Calculations on RuVSi (space group #157) with PET-OMat-S (machine-learned potential) (remark: doubtful; without LO-TO splitting) yield a highest Γ-point phonon frequency of 473 cm⁻¹.

Calculations on a nanosheet of SnGeBi4Te8 (ΔL/L_0 = +2% along the in-plane direction orthogonal to a shortest lattice vector, other dimensions clamped) with HSEsol (remark: doubtful) yield a conduction band minimum below the vacuum level of 5.1 eV.

Calculations on Pb4SOSeTe (space group #6) with rev-vdW-DF2 (remark: doubtful) yield a hole effective mass (harmonic mean over directions) of 0.260 m_e.

With PBE, we obtain for AlInN2 (space group #156) (uniaxial strain ∥ [0001]: +1%) a lowest zone-centre optic mode frequency (negative when imaginary) of 143.3 cm⁻¹.

With PBEsol, we obtain for CrAgSeTe (space group #160) (ε_biax = +3% in the (0001) plane, all other strains zero) a magnetic moment per atom of 0.8 μB per atom.

Calculations on C40 CrSi2 with PW91 yield a bulk elastic modulus of 185 GPa. In experiments on CrSi2 (P6422), the bulk modulus is 172 GPa (single crystal).

Calculations on Mn2CaBaO6 (space group #123) with PW91 (remark: not the ground state; doubtful) yield a near-Fermi-level density of states (DOS, window half-width ≈ 0.2 eV) of 0.261 states/eV per atom and a DOS spin polarization near E_F of 93.56 %.

With PBEsol, we obtain for Hf7Sr (space group #25) a near-Fermi-level density of states (DOS, window half-width ≈ 0.2 eV) of 0.863 states/eV per atom.

Calculations on double perovskite TaBa2ScO6 (space group #225) (P4/mmm atomic arrangement with 100% mixed pairs) with PBE yield an E_f of -3.2 eV atom⁻¹.

With GFN1-xTB (tight binding), we obtain for In2PAs (space group #115) ((001) in-plane biaxial strain of +2%) a strain energy of 3.894 meV per atom and an avg. in-plane stress (+ = tension) of 1.143 GPa.

Calculations on As2Se3 (space group C2/m) (+1.5% biaxial strain in the (100) plane) with LDA yield an average volume per atom of 23 A^3/atom. When unstrained As2Se3 (C2/m) is measured, the volume is 23.13 Å³/atom (diffraction).

With revTPSS, we obtain for Cu2NCl (space group #5) a near-Fermi-level density of states (DOS, window half-width ≈ 0.2 eV) of 0.428 states/eV per atom and an avg. Fermi velocity v_F of 3.687 10⁵ m/s.

With PBE, we obtain for RuZrN2 (space group #166) ((0001) in-plane biaxial strain of +2%) a strain energy of 15.55 meV per atom and an avg. in-plane stress (+ = tension) of 11.51 GPa.

With MACE-MPA-0 (machine-learned potential), we obtain for AlScO3 (space group #127) an average volume per atom of 10 A^3/atom. When AlScO3 (Pnma) is measured, the volume is 9.30 Å³/atom (283 K, diffraction).

With GFN1-xTB (tight binding), we obtain for WZ AlAs a single-crystal elastic constant C44 of 22.04 GPa, a Voigt-Reuss-Hill Poisson ratio ν_VRH of 0.321, a Vickers hardness H_V from an empirical formula of 4.141 GPa, a longitudinal sound velocity v_l (polycrystalline) of 5.158 km s⁻¹, a S-wave velocity of the polycrystalline material of 2.651 km s⁻¹ and a Debye characteristic temperature from elastic data of 317.0 K. When AlAs (F-43m) is measured, the Poisson's ratio is 0.27 and the longitudinal speed of sound is 5.7 km/s (approximate, derived from GaAs/AlAs superlattice line frequencies with elastic model, along growth axis, Raman folded acoustic phonons). When AlAs (sphalerite, F-43m) is measured, the microindentation hardness is 500 kgf/mm² (50 g load) and the Debye temperature is 417 K.

Calculations on Cu2InAlO4 (space group P-3m1) (+1.2% uniaxial strain along [1-100]) with PBE yield a strain energy of 0.714 meV per atom and an axial stress under uniaxial loading (tensile positive) of 1.601 GPa.

With PBE, we obtain for Pd2Pt (space group #139) (uniaxial strain ∥ [100]: -2%) an average volume per atom of 15 A^3/atom.

With PBEsol, we obtain for HgO (space group #186) a calculated E_gap of 0.0 eV. When HgO (Pnma) is measured, the band gap is 1.9 eV (powder).

Calculations on simple cubic Ge (space group Pm-3m) with PBEsol yield a crystal density of 6.364 g/cm³, a nearest-neighbor distance averaged over all atoms of 2.666 angstrom, a lattice parameter a of 2.666 angstrom and an average Ge-site bond length (6 nearest neighbors) of 2.666 angstrom. In experiments on Ge (diamond, Fd-3m), the density is 5.32 g/cm³ (298 K).

With r²SCAN, we obtain for LiSbTe2 (space group #166) (remark: doubtful: it includes the strain energy of another functional's geometry) an E_f of -0.5 eV atom⁻¹.

Calculations on zabuyelite (Li2CO3) (space group C2/c) (-2.25% biaxial strain in the (100) plane, other dimensions held) with PBE+D4 (remark: doubtful) yield a hole effective mass (harmonic mean over directions) of 5.640 m_e.

With PBE+D3(BJ), we obtain for GeSSe (space group #156) a bulk elastic modulus of 40 GPa.

With PET-OMAD-S (machine-learned potential), we obtain for Mg3AuAg2Y3 (space group #38) an E_f of -0.2 eV atom⁻¹.

With PBE, we obtain for CoRb2As2 (space group #63) a magnetic moment per atom of 0.2 μB per atom.

With PBEsol, we obtain for a nanosheet of VHfTe4 a nearest-neighbor distance averaged over all atoms of 2.745 angstrom, a separation of the outermost nuclei along the surface normal of 3.617 angstrom, a lattice parameter a of 3.721 angstrom, a unit-cell edge length b of 6.401 angstrom and an average Te-site bond length (3 nearest neighbors) of 2.778 angstrom.

With PBE, we obtain for θ-Al2O3 (space group #12) a crystal density of 3.507 g/cm³, a nearest-neighbor distance averaged over all atoms of 1.803 angstrom, a lattice parameter a of 11.94 angstrom, a unit-cell edge length b of 2.941 angstrom, a lattice parameter c of 5.671 angstrom and a β angle of the conventional unit cell of 104.0 °. In experiments on it, the density is 3600 kg/m³ (θ, approximate value) and a = 11.86, c = 5.63 Å (powder, X-ray diffraction, on the paper's own axes).

With MACE-MPA-0 (machine-learned potential), we obtain for PbTiSr2O6 (space group #123) an average volume per atom of 14 A^3/atom.

Calculations on AlB7As8 (space group #44) with PET-MAD-S 1.6+D3(BJ) (machine-learned potential) (remark: without LO-TO splitting) yield a highest Γ-point phonon frequency of 1006 cm⁻¹.

With PBEsol, we obtain for ZrHfN2 (space group #156) a near-Fermi-level density of states (DOS, window half-width ≈ 0.4 eV) of 0.254 states/eV per atom.

With MACE-MPA-0+D3(BJ) (machine-learned potential), we obtain for CdSnGe2N4 (space group #8) an average volume per atom of 14 A^3/atom.

Calculations on Sn3SiC4 (space group #215) with PBEsol yield a hole effective mass (harmonic mean over directions) of 0.497 m_e.

Calculations on AlGaSe3 (space group #148) with LDA (remark: without LO-TO splitting) yield a highest Γ-point phonon frequency of 322 cm⁻¹.